DFT results

Q: What does r2SCAN meta-GGA give for RuNi<sub>2</sub>Al (Fm-3m) (lattice fixed to that of MnNi<sub>2</sub>Al)?
A: The net moment is 0.51 μB per atom.

Task: estimate the DFT-LDA result for AlBNSb (P3m1).
Answer: density of states within about 0.2 eV of the Fermi level 0.246 states/eV per atom

Task: estimate the r2SCAN+rVV10 result for ordered In<sub>0.5</sub>Ga<sub>0.5</sub>O (R3m).
Answer: calculated band gap 0.00 eV

Task: estimate the DFT (PBE) result for FeAsS (P2<sub>1</sub>/c) (sheared by +6.75% between the [100] and [010] axes) (remark: doubtful).
Answer: hole mass (harmonic mean over directions) 1.609 m_e

Q: What does DFT (PBE) give for a 2D sheet of VSeTe?
A: The lattice constant a is 3.470 Å, the lattice constant b is 6.002 Å, the mean distance to the nearest neighbour is 2.574 Å, the height between the outermost atoms is 3.534 Å, the shortest distance from V to its first shell of neighbours is 2.504 Å and the longest distance from V to its first shell of neighbours is 2.718 Å.

Q: What does rSCAN give for wurtzite GaN (+1% (0001) biaxial strain)?
A: The volume is 11.8 Å³ per atom.
Measurements on unstrained GaN (P63mc) find a volume of 11.52 Å³/atom (diffraction).

Q: What does DFT (PBE) give for Li2SnMoO6 (R3) (remark: doubtful)?
A: The mean electron mass is 0.96 electron masses.

Q: What does DFT (PBE) give for ordered Hf<sub>0.5</sub>Zr<sub>0.5</sub>C (P4/mmm)?
A: The elastic constant C33 is 485.0 GPa, the elastic constant C44 is 161.4 GPa, the Drude plasma energy (mean over directions) is 3.178 eV, the Drude plasma energy (in the basal plane) is 3.148 eV, the Drude plasma energy (along c) is 3.237 eV and the resistivity times mean free path, ρλ (mean over directions) is 30.77 10⁻¹⁶ Ω m².